Task: estimate the DFT-r2SCAN result for gallium antimonide (P4/mmm).
Answer: N(E) within ~0.2 eV of EF 0.491 states/eV per atom and mean carrier speed at the Fermi energy 10.09 10⁵ m/s

Task: estimate the DFT-PBE result for NbTaO5 (Pmc21) (+1.5% uniaxial deformation along [010], cell otherwise fixed).
Answer: average nearest-neighbor distance 1.864 Å, min. Ta–1NN distance 1.822 Å and longest Ta–neighbour distance in the first coordination sphere 2.083 Å

Task: estimate the PET-OMAD-S (machine-learned potential) result for Ti6BSi2 (P-62m) ((0001) plane strained biaxially by +1%).
Answer: atomic volume 14.4 A^3/atom
In experiments on unstrained Ti6BSi2 (P-62m), the volume is 14.86 Å³/atom (diffraction).

Task: estimate the DFT-PBEsol result for Mg2TiGeO6 (R3) (+1.6% uniaxial strain along [0001], other dimensions held).
Answer: average nearest-neighbor distance 1.909 Å, min. Ge–1NN distance 1.858 Å and longest Ge–neighbour distance in the first coordination sphere 2.001 Å

Task: estimate the r2SCAN+rVV10 result for AlGa2PAs2 (Pm).
Answer: computed direct band gap 1.678 eV

Task: estimate the PBE+D3(BJ) result for cubic BiRb3 (Fm-3m) (remark: doubtful: the gap is so narrow that the bands may be crossed or inverted).
Answer: computed direct band gap 0.295 eV

Q: What does DFT-PBE give for WVZr (Imma) ((001) plane strained biaxially by -1.5%)?
A: The longest V–neighbour distance in the first coordination sphere is 2.657 Å and the out-of-plane strain normal to (001) is 1.913 %.

Q: What does optB88-vdW give for BiSeS (C2/m)?
A: The E_form is -0.38 eV per atom.

Q: What does DFT-PBE give for zinc oxide ((0001) plane strained biaxially by -1.6%) (remark: without LO-TO splitting)?
A: The highest-frequency Γ mode without LO–TO splitting is 561 cm^-1.
When unstrained ZnO (P63mc) is measured, the highest zone-centre phonon is 551.7 cm⁻¹ (single crystal, 10 K, inelastic neutron scattering).

Task: estimate the DFT-PBE result for PdPt3Si4 (Pm) (uniaxially strained by -2% along [100]).
Answer: N(E) within ~0.2 eV of EF 0.243 states/eV per atom, E(ε) − E(0) 3.829 meV per atom and uniaxial stress (+ tensile, − compressive) -3.986 GPa

Task: estimate the DFT-r2SCAN result for ordered Zn0.5Cd0.5S0.5Se0.5 (Pm) (uniaxially strained by -1% along [010]).
Answer: directionally averaged hole effective mass (harmonic mean) 0.320 m_0, E(ε) − E(0) 0.557 meV per atom and uniaxial stress (+ tensile, − compressive) -0.673 GPa

Q: What does DFT-PBEsol give for L12 FePd3?
A: The atomic volume is 14.0 A^3/atom.